First-principles data

RuO2 (ruthenia) (P42/mnm), biaxial ε∥ = +3%, (110) plane by GFN1-xTB (tight binding) -> energy relative to the unstrained structure 18.55 meV atom⁻¹, mean in-plane normal stress in the tension-positive convention 8.830 GPa
Zn6STe5 (C222) by r2SCAN meta-GGA -> volume 26.9 Å3/atom
ordered Hf0.25Zr0.75 (Pmm2) by DFT-LDA -> DOS within ~0.2 eV of EF 1.070 states/eV per atom
AgInRuH6 (silver indium ruthenium hydride) (P312) by DFT (PBEsol) (remark: doubtful: the gap is so narrow that the bands may be inverted) -> effective mass of electrons 0.59 m_0
Zn2MnBa2As2O2 (I4/mmm) by PBEsol+DMFT -> largest local d moment surviving at long times in the paramagnet 4.695 μ_B, maximum equal-time d-shell moment 4.724 μ_B
Ba2CuZnO4 (P4/mmm) by vdW-DF-cx (remark: doubtful: it includes the strain energy of another functional's geometry) -> formation enthalpy -2.05 eV atom⁻¹
Ag3CuSi2Se6 (P1) by DFT (PBEsol) -> frequency of the lowest Γ-point optical mode (negative values denote imaginary frequencies) 28.08 cm^-1
Ca6SeS5 (P-62m) by PET-OMat-S+D3(BJ) (machine-learned potential) -> B0 58 GPa
CaAl2ZrO6 (R3) by MACE-MPA-0+D3(BJ) (machine-learned potential) -> B0 155 GPa
Cu2CaSiTe4 (I-42m) by DFT (PBEsol) -> frequency of the lowest Γ-point optical mode (negative values denote imaginary frequencies) 10.42 cm^-1
TiVGe (titanium vanadium germanide) (I4/mmm), ε_[100] = +0.5%, uniaxial by MACE-MPA-0 (machine-learned potential) -> frequency of the lowest Γ-point optical mode (negative values denote imaginary frequencies) 127.2 cm^-1
ordered MgSe0.125Te0.875 (P3m1) by r2SCAN meta-GGA -> formation enthalpy -1.10 eV atom⁻¹
Nb4Mo3Pt intermetallic (Pmmm), biaxial ε∥ = +4.5%, (001) plane by r2SCAN meta-GGA -> DOS within ~0.2 eV of EF 0.667 states/eV per atom, energy relative to the unstrained structure 59.64 meV atom⁻¹, mean in-plane normal stress in the tension-positive convention 11.85 GPa
ScWB2 (Amm2) by SevenNet-l3i5 (machine-learned potential) -> B0 187 GPa
BaTaNbO6 (barium tantalum niobium oxide) (Cm), ε_[001] = -0.75%, uniaxial by DFT-LDA -> energy relative to the unstrained structure 0.384 meV atom⁻¹, uniaxial normal stress (compression negative) -1.143 GPa
In2HgTe2 (P21/m) by SG4 -> volume 29.3 Å3/atom
Ga2In2P3Sb (Amm2) by DFT (PBEsol) (remark: without LO-TO splitting) -> maximum zone-center phonon frequency (no LO-TO splitting) 328 cm^-1
Ga2MnS2O2 (C2) by HSE06 hybrid DFT (remark: not the ground state) -> ρ_calc 3.980 g cm⁻³, average nearest-neighbor distance ⟨dNN⟩ 2.004 angstrom, a-axis length 7.019 angstrom, cell length b 9.157 angstrom, c lattice constant 4.912 angstrom, ∠(a, c) of the conventional cell 129.8 degrees
MnK2I5Br (I4mm) by HSE06 hybrid DFT -> net magnetic moment μ 0.33 μB per atom
CdS (cadmium monosulfide) (P3121) by PET-MAD-S 1.6 (machine-learned potential) (remark: without LO-TO splitting) -> maximum zone-center phonon frequency (no LO-TO splitting) 303 cm^-1; vs expt.: CdS (F-43m): highest zone-centre phonon 246 cm⁻¹ (film, 4.1 nm, 100 K, in situ resonant Raman)
TiNiCuAl intermetallic (F-43m), external pressure of 12 GPa by DFT (PBEsol) -> DOS within ~0.2 eV of EF 0.476 states/eV per atom, Fermi-surface average of vF 3.228 10⁵ m/s
ScBrI2 (Cm) by DFT-LDA -> volume 37.1 Å3/atom
MgSc2O4 (magnesium scandium oxide) (Imma) by DFT (PBEsol) (remark: without LO-TO splitting) -> maximum zone-center phonon frequency (no LO-TO splitting) 691 cm^-1
DyY2Si6 (R-3m) by PET-OMat-S (machine-learned potential) -> volume 19.1 Å3/atom
PtS (P42/mmc), +0.75% shear strain between [110] and [001] by r2SCAN meta-GGA -> frequency of the lowest Γ-point optical mode (negative values denote imaginary frequencies) 108.0 cm^-1
Al4PAsSb2 (R3m), +1.2% shear deformation between [1-100] and [11-20] by r2SCAN+rVV10 -> energy relative to the unstrained structure 0.470 meV atom⁻¹, shear stress τ 0.497 GPa
RhPt2Zn intermetallic (Cmmm), -4.5% (001) biaxial strain, out-of-plane dimension fixed by HSE06 hybrid DFT -> DOS within ~0.2 eV of EF 0.512 states/eV per atom, Fermi-surface average of vF 6.615 10⁵ m/s, energy relative to the unstrained structure 112.5 meV atom⁻¹, mean in-plane normal stress in the tension-positive convention -32.30 GPa
KGaO2 (I-42d) by DFT (PBEsol) (remark: without LO-TO splitting) -> maximum zone-center phonon frequency (no LO-TO splitting) 745 cm^-1
CaRuAl2 intermetallic (P4/mmm) by PET-OMAD-S (machine-learned potential) -> elastic stiffness constant C44 67.16 GPa, ν (Hill average) 0.215, vL (polycrystal) 6.067 km s⁻¹, isotropic aggregate VS 3.657 km s⁻¹, θD^el 461.5 K
AlGa3P2As2 (Cmm2) by HSE06 hybrid DFT -> calculated direct gap Eg,dir 1.929 eV
BiAlSb2S6 (R3m) by DD-r2SCANH -> calculated Eg 1.30 eV
CsVS2 (cesium vanadium sulfide) (C2/c), -3% axial strain along [010] at fixed cross-section by DFT (PBEsol) -> frequency of the lowest Γ-point optical mode (negative values denote imaginary frequencies) 47.70 cm^-1